crystal; symmetry; system; expt.; method; remark; result
Hf₂CuSb₃; P4̄m2, no. 115; (110) facet; -; PBE; -; surface energy 0.58 J m-2
PbGaF₇; Imma, no. 74; -; -; HSE06; -; computed bandgap energy 5.21 eV
CuGaSe₂ doped to 10^18.7 cm⁻³ with zinc and prepared at a growth temperature of 800 °C, a copper share of 1 and an anion share of 1; -; -; -; VASP (PBEsol); -; "log₁₀ of the free-hole density nh in cm⁻³ 20.99; acceptor depth 0.0408 eV; base-10 logarithm of the compensating charge per cubic centimeter 19.53; chemical potential excess over saturation -0.667 eV"
silicon containing 10^20.62 zinc atoms per cm³ and grown at 900 °C; -; -; -; our DFT code (r²SCAN); in holes, at the solubility limit; base-10 logarithm of the doping limit per cm³ 15.68
2H delafossite AgCoO₂; -; (101̄0) facet; -; r²SCAN+rVV10; -; "semilocal ionisation potential IP = E_vac − EV 5.42 eV; electron affinity at the semilocal level 4.33 eV"
RbSnBr₃; P4/mbm, no. 127; -; -; r²SCAN+rVV10; -; "mass per unit volume 4.02 g/cm3; ΔE vs. competing phases 38 meV/atom; cohesion energy 3.05 eV atom⁻¹"
KTeF5; Pnma; -; -; r2SCAN; -; ΔE vs. competing phases -39 meV/atom
Ni₃Ge with 5% V substituted for Ge; -; -; -; PBE; -; "APB energy on the glide plane 426 mJ/m²; cross-slip plane antiphase boundary energy 343 mJ/m²; lattice parameter change on solute addition -0.132 %; site-exchange energy 2.06 eV"
Ca2BiF; P21/c; -; -; HSE06; -; computed bandgap energy 1.80 eV
LiInMo₂O₈; C2/c, no. 15; -; volume 11.33 Å³/atom (diffraction); r2SCAN; -; atomic volume 11.5 Å3/atom
Na₅GdMo₄O₁₆; I4₁/a, no. 88; -; -; r2SCAN; the magnetic order is undecided; net magnetic moment μ 0.27 μ_B/atom
Pb2AuBr5; P21/c; -; -; r²SCAN+rVV10; -; computed bandgap energy 2.27 eV
Si: the Si(001) surface with 2 P and 4 H added, structure 9951cd; -; -; -; r2SCAN; -; energy difference ΔE with respect to the starting configuration -0.39 eV
Li2PdH; P3m1; -; -; r2SCAN; -; "mass per unit volume 4.35 g/cm3; ΔE vs. competing phases 99 meV/atom; cohesion energy 2.74 eV atom⁻¹; density of states at the Fermi energy 0.12 per eV per atom"
Al2O3: the α-Al2O3(0001) surface with 1 F, 1 O and 1 H added, structure 7c530d; -; -; -; our DFT code (PBEsol); -; energy difference ΔE with respect to the starting configuration -1.51 eV
ScAlO3 perovskite; Pnma; -; -; r2SCAN; -; "stabilisation energy of the self-trapped hole relative to the delocalised hole 0.44 eV; energy of the self-trapped hole level above the valence band maximum 1.77 eV"